First-principles data

strontium chromium nitride Sr3CrN3 (P63/m), +1% uniaxial strain along [1-100] | PBEsol | theoretical band gap 0.00 eV
Ti2RuAl3 (I-4m2), +2.4% biaxial strain in the (001) plane | PBE | theoretical band gap 0.00 eV
In3Al2GaN3As3 (Cm) | PET-MAD-S 1.6 (machine-learned potential) | formation energy -0.35 eV/atom
NaLiAsPN4 (I-4) | PET-OMAD-S (machine-learned potential) | volume 11.0 Å³/atom
Ga2BP3 (Cc) | PBE | hole mass (harmonic mean over directions) 0.284 m_e
SrHf5 intermetallic (P2/m), +2.25% uniaxial strain along [010] | PET-OMAD-S (machine-learned potential) | energy relative to the unstrained cell 3.330 meV/atom | uniaxial stress, positive in tension 1.929 GPa
Hf2S2SeTe (P3m1), +2.4% biaxial strain in the (0001) plane | PBE+D3(BJ) | strain normal to the (0001) plane -1.528 %
erbium vanadium carbide Er2VC2 (Pnma) | PBE | lattice constant a 6.508 Å | lattice constant b 5.031 Å | lattice constant c 9.845 Å
W4SSe7 (Pm) | PBE+D3(BJ) | mean distance from the W site to its 6 nearest neighbours 2.518 Å
Cs2ClBr (Fm-3m) | SevenNet-l3i5 (machine-learned potential) | volume 40.1 Å³/atom
Al4PAs3 (Pmm2), +3% biaxial strain in the (001) plane | PBEsol | lattice constant a 4.099 Å | lattice constant b 8.199 Å | lattice constant c 5.445 Å | density 3.300 g/cm³ | mean distance to the nearest neighbour 2.440 Å | shortest distance from As to its first shell of neighbours 2.474 Å
gallium aluminum antimonide GaAlSb2 (R3m), -3% uniaxial strain along [11-20] | PBE (remark: doubtful) | hole mass (harmonic mean over directions) 0.086 m_e
palladium nickel germanide PdNi3Ge4 (Pm) | SevenNet-0 (machine-learned potential) | volume 14.4 Å³/atom
Bi4S3Te3 (R3m), +4.5% biaxial strain in the (001) plane, other dimensions held | PBE+D3(BJ) | mean distance to the nearest neighbour 3.008 Å | shortest distance from Te to its first shell of neighbours 3.068 Å | longest distance from Te to its first shell of neighbours 3.078 Å
Zn4Te2SSe (Amm2), at 6 GPa | TASK | electron effective mass 0.25 m_e
platinum palladium silicide PtPdSi (P3m1), +1.5% shear strain between [1-100] and [0001] | PBE | theoretical band gap 0.00 eV
indium aluminum gallium selenide In3Al2GaSe6, two-dimensional (2D) nanosheet, +1.5% biaxial strain in its plane | PBE0@PBE | theoretical band gap 3.12 eV
potassium cadmium telluride K2Cd3Te4 (P-43m), at 1 GPa | r²SCAN | theoretical band gap 1.29 eV [observed: K2Cd3Te4 (phase not stated) at ambient pressure: band gap 2.26 eV]
indium aluminum oxide InAlO3 (R32), -1.5% biaxial strain in the (11-20) plane | PBE (remark: doubtful) | hole mass (harmonic mean over directions) 1.299 m_e
LiMn4O8 (R-3m), +1% uniaxial strain along [0001] | PET-OMat-S (machine-learned potential) | volume 11.6 Å³/atom [observed: unstrained LiMn4O8 (P213): volume 10.42 Å³/atom (293 K, diffraction)]
gallium aluminum nitride Ga7AlN8 (Cm) | PBEsol | volume 11.3 Å³/atom
strontium indium vanadium oxide SrInVO4 (I4mm), at 5 GPa | PET-OMat-S (machine-learned potential) | volume 12.9 Å³/atom
Hf3Si3N8 (Pm) | PBE | density 6.416 g/cm³ | mean distance to the nearest neighbour 1.833 Å | lattice constant a 7.943 Å | lattice constant b 3.181 Å | lattice constant c 8.334 Å | β of the conventional cell 115.9 °
RuCo3 (R-3m), -3% biaxial strain in the (0001) plane, other dimensions held | PBEsol | mean distance to the nearest neighbour 2.420 Å | shortest distance from Co to its first shell of neighbours 2.407 Å | longest distance from Co to its first shell of neighbours 2.530 Å
Co2P (dicobalt phosphide) (Fm-3m) | PBE | bulk modulus 224 GPa
SnGe3S2Se2 (Pm), +2.4% uniaxial strain along [010], other dimensions held | PBE | theoretical smallest direct gap 0.972 eV
Cr2PCl (P-4m2) | SevenNet-0 (machine-learned potential) | volume 20.5 Å³/atom
cobalt nickel silicide Co2NiSi6 (I4/mmm) | r²SCAN | formation energy -0.43 eV/atom
zinc-blende gallium(III) arsenide, -4.5% uniaxial strain along [111], other dimensions held | PBE | lowest optical phonon at the zone centre (negative if imaginary) 262.6 cm⁻¹
manganese nickel arsenide MnNiAs2 (P-3m1), -3.6% biaxial strain in the (0001) plane | PBE (remark: not the ground state) | magnetic moment 0.52 μB/atom
TiSiO4 (titanium orthosilicate) (R3m) | PBE+U | hole mass (harmonic mean over directions) 1.594 m_e | energy relative to the F-43m order 14.63 meV/atom
AlB2 (aluminum diboride) (P6/mmm), -3% biaxial strain in the (0001) plane | PBE | density of states within about 0.2 eV of the Fermi level 0.126 states/eV per atom | energy relative to the unstrained cell 32.27 meV/atom | mean in-plane stress, positive in tension -20.88 GPa